GGA-PBEsol run on CuMo (P4/nmm, No. 129) finished: average volume per atom = 13.7 Å³ per atom
PET-OMat-S (machine-learned potential) run on Na2LiAg2F5 (Imm2) finished: average volume per atom = 13.5 Å³ per atom
PET-OMat-S (machine-learned potential) run on Ru₃Ge (Pm3̄m, No. 221) finished: average volume per atom = 14.2 Å³ per atom
r2SCAN meta-GGA run on Cu₃YBa₂O₈ (P4/mmm, No. 123), (001) plane strained biaxially by -2% finished: average volume per atom = 12.0 Å³ per atom
MACE-MPA-0 (machine-learned potential) run on AlCu (Pm3̄m, No. 221) finished: average volume per atom = 13.2 Å³ per atom; vs experimental value: AlCu (C2/m): volume = 14.03 Å³/atom (diffraction)
GGA-PBEsol run on ZnSiN₂ (R3m, No. 160), (101̄0) plane strained biaxially by +1.5% finished: average volume per atom = 10.7 Å³ per atom
revPBE run on B1 KCl finished: average volume per atom = 35.0 Å³ per atom; vs experimental value: volume = 31.08 Å³/atom (298 K, diffraction)
PET-OMat-S (machine-learned potential) run on Sc₂AlN₃ (Immm, No. 71) finished: average volume per atom = 10.6 Å³ per atom